| compound | symmetry | case | experimental value | functional | remark | result |
|---|---|---|---|---|---|---|
| magnesium sesquicarbide | C2/m | - | - | N12-SX | - | calculated lowest direct bandgap 3.077 eV |
| Ca$_{3}$Mg$_{6}$SbP$_{2}$As$_{3}$ | P31m | - | - | HLE17 | - | orientationally averaged effective hole mass (harmonic average) 0.363 m_0 |
| MgGeF4 | P1 | - | - | HSE06 hybrid DFT | doubtful | orientationally averaged effective hole mass (harmonic average) 2.949 m_0 |
| TiNi$_{4}$ | I4/m | - | - | MACE-MPA-0 (machine-learned potential) | - | compression modulus 170 GPa |
| Zn7S5SeTe | R3m | neutral Zn vacancy (site 2 of 7), 42-atom cell | - | optPBE-vdW | - | calculated width of the largest electronic gap close to E$_{F}$ 0.908 eV; calculated electronic gap between occupied and empty levels 0.000 eV |
| W$_{5}$TaMo$_{3}$ | Imm2 | - | - | MACE-MPA-0 (machine-learned potential) | - | volume per atom 16 Å³/atom |
| In$_{7}$P$_{4}$As$_{2}$Sb | Cm | neutral In vacancy (VIn) (site 6 of 7), 42-atom cell, μ$_{i}$ = μ$_{i}$(pure element) | - | SevenNet-l3i5 (machine-learned potential) | - | formation energy 2.7 eV |
| TaNb5W2 | I4/mmm | (100) surface, 9.1 Å film | - | HISS | - | electron work function 4.8 eV |
| ThZrTiO$_{6}$(010) surface | Cm | 3.9-Å-thick slab | - | r2SCAN+rVV10 | - | E$_{vac}$ − E$_{VBM}$ 7.0 eV |
| SrSn$_{2}$Se$_{3}$ | C2/m | In-on-Sn substitution (InSn), 1-in-10 replacement | - | SCAN+rVV10 | - | calculated width of the largest electronic gap close to E$_{F}$ 0.560 eV; calculated electronic gap between occupied and empty levels 0.000 eV |
| ScInTe$_{2}$ | R3m | - | - | MACE-MPA-0 (machine-learned potential) | - | volume per atom 31 Å³/atom |
| Nb$_{4}$AlC$_{2}$As(11$\bar{2}$0) surface | P$\bar{6}$m2 | 4.8-Å-thick slab | - | AM05 | - | electron work function 3.6 eV |
| BiSF | Pnma | freestanding sheet, 2L | - | HSE06+D3(BJ) | - | E$_{vac}$ − E$_{VBM}$ 6.6 eV |
| cesium sodium iron chloride | I4/mmm | S-on-Cl substitution (SCl), 1-in-18 replacement | undoped Cs2NaFeCl6 (cubic ordered double perovskite, Fm-3m): band gap = 2.48 eV (single crystal, 90 K, optical absorption) | HSE06 hybrid DFT | - | calculated width of the largest electronic gap close to E$_{F}$ 1.230 eV; calculated electronic gap between occupied and empty levels 1.230 eV; total magnetization of the cell 14 μ_B; max. atomic spin moment m$_{s}$ 4.196 μ_B |
| SrMg$_{5}$ | P4/mmm | neutral Sr vacancy (VSr), 54-atom supercell, Mg-rich conditions | - | r2SCAN+SOC | doubtful: it includes the strain energy of another functional's geometry | formation energy 1.3 eV |
| KLi$_{2}$Sb | - | (010)-cut slab, around 14 Å in thickness, indices relative to the ordered structure's axes | - | r2SCAN meta-GGA | - | E$_{vac}$ − E$_{VBM}$ 3.1 eV |
| FeCo2B | - | (010) film, about 10 Å thick, with Ni for the outermost Co | - | HSEsol | doubtful | electron work function 3.9 eV |
| ZrTi$_{2}$O$_{6}$ | C2 | - | - | DFT (PBEsol) | - | lattice parameter a 10.33 Å; b 5.718 Å; c 6.393 Å |
| HfS3 | P21/m | Ce substituting for Hf, 1 in 12 | - | r2SCAN+D3(BJ) | - | substitution energy E$_{sub}$ -0.4 eV |
| SnGeSSe | Pm | neutral S vacancy (VS) (site 4 of 4), calculated in a cell of 32 atoms | - | SCAN0 | doubtful | calculated width of the largest electronic gap close to E$_{F}$ 1.372 eV; calculated electronic gap between occupied and empty levels 1.372 eV |
| HgZn2Te3 | Cc | - | - | r2SCAN meta-GGA | - | calculated width of the largest electronic gap close to E$_{F}$ 0.922 eV; calculated electronic gap between occupied and empty levels 0.922 eV |
| PtGeTe | P2$_{1}$3 | - | - | HSE06 hybrid DFT | doubtful: it includes the strain energy of another functional's geometry | E$_{f}$ -0.6 eV/atom |
| La$_{6}$AsP$_{2}$Se$_{3}$ | C2/m | neutral P antisite on the Se site (PSe) (site 1 of 2), calculated in a cell of 36 atoms | - | r2SCAN meta-GGA | - | mean outward displacement of first-shell atoms from the defect site -0.084 Å; maximum host-atom displacement Δr$_{max}$ 0.089 Å |
| Mn$_{3}$Co$_{2}$Pt$_{2}$Ni$_{5}$ | Pm | Au-on-Pt substitution (AuPt) (next to 4 Co, 4 Mn, 2 Ni and 2 Pt), 1-in-4 replacement | - | DFT (PBEsol) | - | substitution energy E$_{sub}$ 0.8 eV |
| m-lanthanum vanadate | - | P-on-vanadium substitution (P$_{V}$), 25% P doping | undoped LaVO4 (monoclinic monazite, P21/c): band gap = 3.5 eV (powder) | B1WC | - | calculated width of the largest electronic gap close to E$_{F}$ 5.034 eV; calculated electronic gap between occupied and empty levels 5.034 eV |
| Cs$_{2}$NaVO$_{4}$ | P2$_{1}$/m | - | - | HISS | - | calculated width of the largest electronic gap close to E$_{F}$ 6.303 eV; calculated electronic gap between occupied and empty levels 6.303 eV |
| Sc$_{6}$Ir$_{5}$Pt | Cmmm | neutral Sc antisite on the Ir site (ScIr) (site 3 of 3), calculated in a cell of 36 atoms | - | HSE06 hybrid DFT | - | density of states N(E) averaged over approximately E$_{F}$ ± 0.4 eV 0.279 states/eV per atom |
| LaRhZn$_{11}$ | P$\bar{1}$ | neutral interstitial H atom (H$_{i}$), calculated in a cell of 26 atoms | - | HSE06 hybrid DFT | - | density of states N(E) averaged over approximately E$_{F}$ ± 0.4 eV 0.270 states/eV per atom |
| KMnVF6 | P312 | (11-20) surface, 5.5 Å film | - | r2SCAN meta-GGA | doubtful | max. atomic spin moment m$_{s}$ 4.165 μ_B |
| Ti$_{5}$Mn$_{4}$Cu(110) surface | P4/mmm | 6.3-Å-thick slab | - | r2SCAN meta-GGA | doubtful | net spin moment 0.5 μB per atom |
| In$_{2}$Ga$_{2}$As$_{3}$Sb | Pmm2 | Zn-on-Ga substitution (ZnGa) (next to 4 As), 1-in-8 replacement | - | HSE06 hybrid DFT | - | calculated width of the largest electronic gap close to E$_{F}$ 0.403 eV; calculated electronic gap between occupied and empty levels 0.000 eV |
| Hf$_{2}$ZrS$_{4}$Se$_{2}$ | C2 | freestanding sheet, 3L | - | DFT-LDA | - | E$_{vac}$ − E$_{CBM}$ 5.5 eV |